elpasolite-type AlNaCs2F6 / HSE06 hybrid DFT / volume: 16.3 Å³/atom; vs expt.: AlNaCs2F6 (R-3m): volume = 16.42 Å³/atom (diffraction)
Al5Co4Rh (P4/mmm) / PET-OMat-S (machine-learned potential) / lowest optical phonon at the zone centre (negative if imaginary): 94.47 cm⁻¹
SnWS3Te (Imm2) / r2SCAN meta-GGA / lattice constant a: 6.698 Å / lattice constant b: 8.783 Å / lattice constant c: 10.97 Å / density: 5.418 g/cm³ / mean distance to the nearest neighbour: 2.481 Å / shortest distance between two atoms: 2.306 Å
V3S2 (I4/mmm), 2D sheet, 1-layer-thick film / HSE06+D3(BJ) (remark: doubtful: it includes the strain energy of another functional's geometry) / energy of formation: -0.74 eV/atom